Li2O in Fm-3m (+2.4% biaxial strain in the (001) plane) was studied in PBEsol, where its volume equals 8.3 Å³/atom. Experimentally, unstrained Li2O (Fm-3m) has a volume of 8.23 Å³/atom (diffraction).
Within MACE-MPA-0 (machine-learned potential), orthorhombic Fe3Co in Cmmm, orthorhombic (-0.8% uniaxial strain parallel to [100]) is found to have a volume of 11.7 Å³/atom.
Within PBEsol, Pt2Ni2GeSi3 in Pm (+0.8% biaxial strain in the (001) plane) is found to have a longest distance from Ge to its first shell of neighbours of 2.838 Å and a strain normal to the (001) plane of -0.815 %.
rhombohedral InGa2AlO6 in R3, rhombohedral (R3 chemical order, 23% hetero-pairs) was studied in LDA (remark: doubtful: it includes the strain energy of another functional's geometry), where its energy relative to the R3 order with 54% unlike pairs equals 3.974 meV/atom.
3C-SiC in F-43m was studied in rev-vdW-DF2, where its density equals 3.186 g/cm³, its mean distance to the nearest neighbour equals 1.893 Å, its lattice constant a equals 4.372 Å and its shortest distance from Si to another atom equals 1.893 Å. When it is measured, the density is 3.21 g/cm³ (β (3C), 293 K) and a = 4.358 Å (β).
Within PBEsol, trigonal Mg2SiO4 in P-3m1, trigonal (initial space group C2/m) is found to have a volume of 10.8 Å³/atom. When Mg2SiO4 (Pnma) is measured, the volume is 10.37 Å³/atom (diffraction).
Sc2InAlN4 in R-3m (+1.2% biaxial strain in the (0001) plane) was studied in PBE, where its computed smallest direct gap equals 2.210 eV.
Within r2SCAN, SrZrO3 in Pnma is found to have a lattice constant a of 5.844 Å, a lattice constant b of 8.218 Å, a lattice constant c of 5.801 Å, a density of 5.408 g/cm³, a mean distance to the nearest neighbour of 2.187 Å and a shortest distance from Zr to another atom of 2.101 Å. Measurements on SrZrO3 (Pnma) find a = 4.101 Å (perovskite, on the paper's own axes) and a density of 5.48 g/cm³.